DFT results

## NaCl-type ThGe
r²SCAN+rVV10 results
mean atomic volume: 28.0 Å³/atom
experimental value: volume 27.63 Å³/atom (diffraction)

## La₂CsH₂S₂ [R3̄m]
r2SCAN meta-GGA results
mean atomic volume: 25.1 Å³/atom

## YSnGe [Cmcm]
r2SCAN meta-GGA results
mean atomic volume: 23.9 Å³/atom

## WUO₆ [R3̄]
r2SCAN meta-GGA results
mean atomic volume: 14.9 Å³/atom

## rubidium fluosilicate (Rb₂SiF₆) [P3̄m1]
r2SCAN meta-GGA results
mean atomic volume: 14.9 Å³/atom

## TlICl [I4/mmm]
r²SCAN+rVV10 results
mean atomic volume: 35.7 Å³/atom

## SnZnAs₂P₁₂ [Pnma]
DFT (PBEsol) results
mean atomic volume: 19.8 Å³/atom

## Na3InV2O8 [C2/m]
r2SCAN meta-GGA results
mean atomic volume: 13.2 Å³/atom

## Pt₂Pd₂Se [Cmcm]
r2SCAN meta-GGA results
mean atomic volume: 17.8 Å³/atom

## LiCdPO4 [Pnma]
r2SCAN meta-GGA results
mean atomic volume: 11.6 Å³/atom
experimental value: LiCdPO4 (Pna21): volume 11.54 Å³/atom (diffraction)

## CuNi₅Si₂ [P4/mmm]
DFT (PBE) results
mean atomic volume: 10.9 Å³/atom

## CuAcO₂ [R3̄m]
r2SCAN meta-GGA results
mean atomic volume: 19.8 Å³/atom

## Ba2HIO6 [Cm]
r2SCAN meta-GGA results
mean atomic volume: 14.8 Å³/atom

## polonium dioxide (PoO₂) [Fm3̄m]
r2SCAN meta-GGA results
mean atomic volume: 13.5 Å³/atom
experimental value: volume 14.93 Å³/atom (diffraction)

## ScNa₂Br₄F [I4/m]
r²SCAN+rVV10 results
mean atomic volume: 27.7 Å³/atom

## PtBa [Pm3̄m]
DFT (PBE) results
mean atomic volume: 28.5 Å³/atom
experimental value: PtBa (P63/mmc): volume 30.01 Å³/atom (293 K, diffraction)

## Co₂CsO₄ [I4̄]
r²SCAN+U results
mean atomic volume: 19.5 Å³/atom

## pyrochlore Mn₂Tl₂O₇
r²SCAN+U results
mean atomic volume: 11.1 Å³/atom

## Ni₂ErTb₂ [C2/m]
r2SCAN meta-GGA results
mean atomic volume: 22.1 Å³/atom

## half-Heusler yttrium platinum antimonide
r²SCANh results
mean atomic volume: 23.6 Å³/atom
experimental value: volume 23.05 Å³/atom (diffraction)

## Cd(OH)₂·2H₂O [C2/m]
r²SCAN+rVV10 results
mean atomic volume: 8.1 Å³/atom

## PtLi₂Cl₆ [P3̄1m]
vdW-DF-cx results
mean atomic volume: 22.0 Å³/atom

## LuScP₂O₈ [I4̄m2]
r2SCAN meta-GGA results
mean atomic volume: 11.0 Å³/atom

## TaAgTe₃ [Cmcm]
r²SCAN+rVV10 results
mean atomic volume: 25.7 Å³/atom

## K2NiF4-type Cs2CdCl4 [I4/mmm]
r2SCAN meta-GGA results
mean atomic volume: 34.0 Å³/atom
experimental value: volume 33.36 Å³/atom (diffraction)

## PdLiH [P4/mmm]
r2SCAN meta-GGA results
mean atomic volume: 10.0 Å³/atom

## Sn₂Au₂Cs [P3̄m1]
r2SCAN meta-GGA results
mean atomic volume: 33.4 Å³/atom

## Ti5N4 [I4/mmm]
r2SCAN meta-GGA results
mean atomic volume: 10.4 Å³/atom

## Mg₃Dy [Fm3̄m]
r2SCAN meta-GGA results
mean atomic volume: 24.1 Å³/atom
experimental value: volume 23.99 Å³/atom (diffraction)

## ScCoRa₃O₆ [Aea2]
r2SCAN meta-GGA results
mean atomic volume: 17.5 Å³/atom

## ThRe2SiC [Cmcm]
r2SCAN meta-GGA results
mean atomic volume: 16.2 Å³/atom

## Ta₂AsSe₂ [R3m]
r²SCAN+D4 results
mean atomic volume: 20.2 Å³/atom